DFT results

Within DFT (PBEsol), TaMn6Al3As3 (P-6m2) is found to have a volume per atom of 13 Å3/atom.
Ga4O (P-43m) was studied in rev-vdW-DF2, where its volume per atom equals 18 Å3/atom.
Within MACE-MPA-0 (machine-learned potential), HfCoGa5 (P4/mmm, no. 123) (biaxially strained by +0.5% in the (001) plane) is found to have a volume per atom of 16 Å3/atom.
NbMoCo4 (F-43m) (+2% uniaxial strain along [111]) was studied in DFT (PBEsol), where its volume per atom equals 12 Å3/atom.
Within PET-OMAD-S+D3(BJ) (machine-learned potential), K2PdC2 (P-3m1) is found to have a volume per atom of 22 Å3/atom.
In2Ga3Al3N8 (Pm, no. 6) (biaxially strained by -2% in the (001) plane) was studied in DFT (PBEsol), where its volume per atom equals 12 Å3/atom.
Within DFT (PBEsol), InGa2As2Sb (P3m1, no. 156) (ε_[1-100] = +2.4%, uniaxial) is found to have a volume per atom of 27 Å3/atom.
MgO (P4_2/mnm, no. 136) was studied in DFT (PBE), where its volume per atom equals 13 Å3/atom. Experimentally, MgO (Fm-3m) has a volume of 9.28 Å³/atom (77 K, diffraction).
YInGa4Al2N8 (Pm, no. 6) was studied in PET-MAD-S 1.6 (machine-learned potential), where its volume per atom equals 12 Å3/atom.
alpha-MoSi2 (I4/mmm) was studied in PET-OMat-S (machine-learned potential), where its volume per atom equals 14 Å3/atom. Experiment gives it a volume of 13.42 Å³/atom (diffraction).
HgCdSeTe (Pm, no. 6) was studied in r2SCAN meta-GGA, where its volume per atom equals 32 Å3/atom.
Cu2TeSe (P-6m2, no. 187) was studied in MACE-MPA-0 (machine-learned potential), where its volume per atom equals 23 Å3/atom.
InGaAlSb3 (P3m1, no. 156) (ε_[1-100] = -1%, uniaxial) was studied in DFT (PBE), where its volume per atom equals 32 Å3/atom.
Within CHGNet 0.3.0 (machine-learned potential), 14H-SiC is found to have a volume per atom of 10 Å3/atom. Measurements on it find a volume of 10.35 Å³/atom (diffraction).
Sn2Ge5Si (Pm, no. 6) (ε_[100] = +1.5%, uniaxial) was studied in DFT (PBE), where its volume per atom equals 27 Å3/atom.
Within PBE+rVV10L, TiSTe (P3m1, no. 156) is found to have a volume per atom of 23 Å3/atom.
Within rigid-ion Morse (force field), TiSi3O8 (Cmmm) (-0.8% biaxial strain in the (100) plane) is found to have a volume per atom of 9 Å3/atom.
Within PBE+D3(BJ), AuGaO2 (P4mm, no. 99) is found to have a volume per atom of 13 Å3/atom.
SrGd2Al2O7 (I4/mmm, no. 139) was studied in PBE+U, where its volume per atom equals 12 Å3/atom.
Within DFT (PBEsol), Mn3Sn (P63/mmc) (spins ferromagnetic) is found to have a volume per atom of 13 Å3/atom.
CaF2-type NiSi2 was studied in SevenNet-l3i5 (machine-learned potential), where its volume per atom equals 13 Å3/atom. As measured, it has a volume of 13.17 Å³/atom (diffraction).
Pd3Sn (Pmmn, no. 59) was studied in MACE-MPA-0 (machine-learned potential), where its volume per atom equals 16 Å3/atom. Measurements on Pd3Sn (Pm-3m) find a volume of 15.71 Å³/atom (diffraction).
Ti12In2TlSn (P-6m2) (+0.75% uniaxial strain along [0001]) was studied in DFT (PBEsol), where its volume per atom equals 18 Å3/atom.
Within PBE+D3(BJ), Ga4SeS3 (P-3m1) (P-3m1 order with 17% unlike pairs) is found to have a volume per atom of 22 Å3/atom.
Within DFT-LDA, PbSnSTe (R3m) (at 0.5 GPa) is found to have a volume per atom of 27 Å3/atom.
half-Heusler TiCoSb (F-43m, no. 216) (ε_[110] = -1.2%, uniaxial) was studied in DFT (PBEsol), where its volume per atom equals 16 Å3/atom.
Within SevenNet-l3i5 (machine-learned potential), Ga3AlO6 (R32, no. 155) is found to have a volume per atom of 10 Å3/atom.
LiAgNi2O4 (P6_3/mmc, no. 194) was studied in PBE+U, where its volume per atom equals 11 Å3/atom.
Within SCAN, SiGe (P6_3/mmc, no. 194) is found to have a volume per atom of 18 Å3/atom.
Within DFT-LDA, Zn3SiTe (Pmmm, no. 47) is found to have a volume per atom of 20 Å3/atom.
Within DFT (PBE), layered hexagonal AlN (P63/mmc) (-0.75% biaxial strain in the (10-10) plane) is found to have a volume per atom of 10 Å3/atom. In the lab, unstrained AlN (P63mc) shows a volume of 10.43 Å³/atom (diffraction).
Within SCAN, NbLi (Pm-3m, no. 221) is found to have a volume per atom of 15 Å3/atom.